Relaxed structures from a DFT study of interstitial Al in Ge (Fd-3m)

They can include metastable forms and reference structures, such as a clean host or a free molecule. Learned potentials proposed many of the starting structures, and made any amorphous part.

A periodic cell (AlGe54, charge -1), relaxed in r2SCAN:
55
Lattice="8.5147 -8.5147 0 8.5147 0 8.5147 0 -8.5147 8.5147" pbc="T T T"
Ge 7.809 -6.392 2.098
Ge 4.968 -3.549 2.099
Ge 2.122 -0.722 2.072
Ge 6.388 -7.806 3.531
Ge 3.547 -4.964 3.532
Ge 9.229 -10.639 3.552
Ge 4.978 -6.376 4.944
Ge 7.811 -3.55 4.937
Ge 7.806 -9.219 4.954
Ge 10.595 -6.376 4.951
Ge 2.137 -3.544 4.955
Ge 4.987 -0.761 4.951
Ge 9.238 -13.475 6.4
Ge 12.057 -10.662 6.407
Ge 6.389 -10.628 6.403
Ge 3.555 -7.797 6.374
Ge 9.207 -7.816 6.407
Ge 6.394 -4.963 6.382
Ge 7.811 -12.056 7.797
Ge 4.977 -9.201 7.794
Ge 10.638 -9.231 7.798
Ge 2.149 -6.376 7.791
Ge 7.804 -6.385 7.796
Ge 13.475 -6.391 7.813
Ge 4.971 -3.552 7.793
Ge 7.891 -0.799 7.847
Ge 10.555 -3.455 7.85
Ge 9.239 -16.312 9.21
Ge 6.388 -13.485 9.218
Ge 12.05 -13.469 9.229
Ge 9.22 -10.65 9.226
Ge 14.888 -10.657 9.235
Ge 3.561 -10.633 9.213
Ge 6.4 -7.82 9.232
Ge 12.047 -7.818 9.236
Ge 9.208 -4.976 9.237
Ge 10.634 -12.059 10.628
Ge 7.809 -9.239 10.631
Ge 13.483 -9.224 10.628
Ge 4.979 -6.374 10.601
Ge 10.642 -6.381 10.63
Ge 7.805 -3.541 10.625
Ge 12.019 -16.367 12.049
Ge 9.194 -13.477 12.057
Ge 14.934 -13.441 12.081
Ge 6.395 -10.686 12.06
Ge 12.035 -10.628 12.059
Ge 9.231 -7.829 12.059
Al 13.463 -14.915 13.536
Ge 13.459 -12 13.489
Ge 10.653 -9.208 13.464
Ge 7.861 -6.398 13.485
Ge 9.227 -10.641 14.88
Ge 14.968 -16.398 14.996
Ge 11.977 -13.414 14.999
